Computed values

Compound & Symmetry & Theory & Result & observed \\
\hline
wurtzite AsIn & P63mc, no. 186 & r2SCAN with spin–orbit coupling & spin-splitting energy ΔE (VB) 0.00 meV; α (VB spin splitting) 0.11 eV Å; CB spin splitting 5 meV; spin-splitting parameter α of the conduction band 1.2 eV Å & - \\
C16H24O6 & P-1, no. 2 & r2SCAN+rVV10 & volume per atom 8.1 Å³ per atom & volume 8.85 Å³/atom (200 K, diffraction) \\